{"compound": "In3GaTe2Se2", "space_group": "R3m", "method": "LDA", "average volume per atom [A^3/atom]": 29.9}
{"compound": "α-TiCr2", "system": "-1.5% biaxial strain in the (001) plane", "method": "OFR2", "average volume per atom [A^3/atom]": 12.8, "measured": "unstrained TiCr2 (P63/mmc): volume = 14.05 Å³/atom (diffraction)"}
{"compound": "BaCaOTe", "space_group": "P63mc", "method": "SevenNet-0 (machine-learned potential)", "frequency of the lowest Γ-point optical mode (negative values denote imaginary frequencies) [cm⁻¹]": 40.39}
{"compound": "YZn3Sb3", "space_group": "P63/mmc", "method": "AM05", "computed band gap Eg [eV]": 0.00}
{"compound": "Nb2Ta2CN3", "space_group": "P3m1", "method": "LDA", "remark": "doubtful: it includes the strain energy of another functional's geometry", "formation energy [eV atom⁻¹]": -1.16}
{"compound": "pyrite-type platinum diantimonide", "space_group": "Pa-3", "system": "-2.25% biaxial strain in the (001) plane", "method": "LDA", "average volume per atom [A^3/atom]": 21.7, "measured": "unstrained PtSb2 (Pa-3): volume = 22.28 Å³/atom (diffraction)"}
{"compound": "BaCuGaGe2", "space_group": "I-4m2", "method": "AM05", "electronic density of states near the Fermi level (within about 0.2 eV) [states/eV per atom]": 0.280}
{"compound": "IrPdCuAl", "space_group": "F-43m", "system": "+1% uniaxial strain along [110], other dimensions held", "method": "PBEsol", "frequency of the lowest Γ-point optical mode (negative values denote imaginary frequencies) [cm⁻¹]": 148.8}
{"compound": "SnPbSeTe", "space_group": "Pmn21", "method": "HSE06", "computed band gap Eg [eV]": 0.97}
{"compound": "In2Al2Te3S3", "space_group": "Cm", "method": "BEEF-vdW", "remark": "doubtful: the cell and its end members may not have kept one structure", "energy relative to the composition-weighted average of InAlS3 and InAlTe3 in their C2/m forms [meV/atom]": 35.28}
{"compound": "Ta2NbRu", "space_group": "P4/mmm", "system": "-2.25% biaxial strain in the (100) plane, other dimensions held", "method": "r2SCAN", "average nearest-neighbor distance [Å]": 2.723, "minimum first-shell coordination distance d_min of Ru [Å]": 2.723, "longest Ru bond length in the first coordination shell [Å]": 2.765}
{"compound": "Sn3As2SeS5", "space_group": "P1", "system": "-0.5% biaxial strain in the (010) plane", "method": "PBEsol", "lattice constant a [Å]": 6.509, "b [Å]": 6.833, "c-axis lattice parameter [Å]": 6.996, "density [g cm⁻³]": 4.525, "average nearest-neighbor distance [Å]": 2.455, "minimum first-shell coordination distance d_min of As [Å]": 2.275}